[HSE06 hybrid DFT] SnF2Br2 [Cmmm], -2.4% biaxial strain parallel to (010): calculated smallest valence-to-conduction band gap at the same k-point = 2.710 eV
[DFT (PBEsol)] Al7PAs5Sb [R3m]: calculated smallest valence-to-conduction band gap at the same k-point = 0.700 eV
[HSE06@PBE] WS2, freestanding sheet: calculated smallest valence-to-conduction band gap at the same k-point = 2.318 eV
[GW (G0W0@LDA)] zinc-blende BeSe [F-43m], -3.6% uniaxial strain along [111], other dimensions held: calculated smallest valence-to-conduction band gap at the same k-point = 5.467 eV; vs measured: unstrained BeSe (zincblende, F-43m): smallest direct gap 5.5 eV (direct gap at zone centre)
[RPBE] Al3YO6 [C2/m], +1.5% biaxial strain parallel to (001): calculated smallest valence-to-conduction band gap at the same k-point = 4.433 eV
[HSE06@PBE] SrI2 [Pnma]: calculated smallest valence-to-conduction band gap at the same k-point = 4.714 eV
[PBE0@PBE] LuLaO3 [P3m1], uniaxial strain ∥ [0001]: -1%: calculated smallest valence-to-conduction band gap at the same k-point = 7.100 eV; vs measured: LuLaO3 (Pnma): optical gap 5.6 eV (at an unstated temperature, on a single crystal)
[rVV10] SnGeSb4Te8 [R-3m], uniaxial strain ∥ [11-20]: +1.6%: calculated smallest valence-to-conduction band gap at the same k-point = 0.150 eV
[HSE06 hybrid DFT] wurtzite AlN, +2% biaxial strain parallel to (0001): calculated smallest valence-to-conduction band gap at the same k-point = 4.954 eV; vs measured: unstrained AlN (hexagonal, P63mc): band gap 6.28 eV (0 K)
[HSE06@PBE] CsBSe3 [P21/c], uniaxial strain ∥ [010]: -3%: calculated smallest valence-to-conduction band gap at the same k-point = 2.652 eV
[HSE06@PBE] InGaS2 [P-6m2], on the lattice of InGaSe2: calculated smallest valence-to-conduction band gap at the same k-point = 1.201 eV
[revPBE] orthorhombic tridymite (SiO2) [C2221], +1.5% biaxial strain parallel to (001): calculated smallest valence-to-conduction band gap at the same k-point = 6.437 eV; vs measured: unstrained SiO2 (P42/mnm): optical gap 8.75 eV (single crystal, 290 K, optical absorption threshold)